Computed values

| Crystal | Symmetry | System | measured | Theory | Remark | Result |
|---|---|---|---|---|---|---|
| CdMnTe₂ | Cm, No. 8 | neutral vacancy on the Te sublattice (next to 1 Cd and 3 Mn), 32-atom host supercell | undoped CdMnTe2 (alloy, F-43m): band gap = 2.2 eV (293 K, optical absorption edge) | LDA | - | calculated largest gap near EF 0.792 eV; calculated ε(lowest unoccupied) − ε(highest occupied) 0.792 eV |
| MgAg3 | Imm2 | - | MgAg3 (Pm-3m): volume = 17.34 Å³/atom (diffraction) | EAM (force field) | doubtful: it relaxed to a cell whose proportions differ from the given one's by over 8% | V/N 18.2 A^3/atom |
| Li₃GaAl₂O₆ | C2/m, No. 12 | (100) surface, 4.3 Å thick layer | - | PBE0@PBE | - | electron affinity χ 1.58 eV |
| SnGeSb₄Te₈ | R-3m, No. 166 | - | - | optB88-vdW | - | enthalpy of formation -0.15 eV atom⁻¹ |
| ordered Hf₀.₅Ti₀.₅C | R-3m, No. 166 | (11-20) surface, 4.7 Å thick layer | - | LDA | - | surface energy γ 4.08 J m⁻² |
| Na₃PSe₄ | P-42₁c, No. 114 | (100) surface, 11.1 Å thick layer | - | PBE0@PBE | - | electron affinity χ 3.27 eV |
| ordered Ge₀.₂₅Si₀.₇₅ | R3m, No. 160 | As substituting for Ge, +4.5% biaxial strain in the (0001) plane (cubic {111}), 25% As substitution | - | PBE | - | a-axis lattice constant 4.096 angstrom; lattice parameter c 18.70 angstrom; average distance from the dopant site to its 4 nearest neighbors 2.520 angstrom; relative variation of the volume per atom -0.993 % |
| AgGaNBr | R3m, No. 160 | (11-20) surface, 8.3 Å thick layer | - | r2SCAN | - | surface energy γ 0.37 J m⁻² |
| Zn₂GaAl₃O₈ | R-3m, No. 166 | - | - | PBE+D3(BJ) | - | V/N 9.9 A^3/atom |
| Pb₂TiNbO₆ | P4/mmm, No. 123 | neutral interstitial O, 30-atom host supercell | - | PBEsol | doubtful: the average over energy may be far from the value at the Fermi level itself, and can even change the other way | density of states within about 0.4 eV of the Fermi energy 0.118 states/eV per atom |
| Pd₄Ni₂SnGe₂ | Pm, No. 6 | - | - | MACE-MPA-0 (machine-learned potential) | - | elastic-constant Debye temperature TD 271.3 K |
| AgCl | - | (001) surface slab, t ≈ 11 Å, outermost Ag atoms replaced with Na | - | HSE06@PBE | - | calculated minimum vertical band gap 4.749 eV |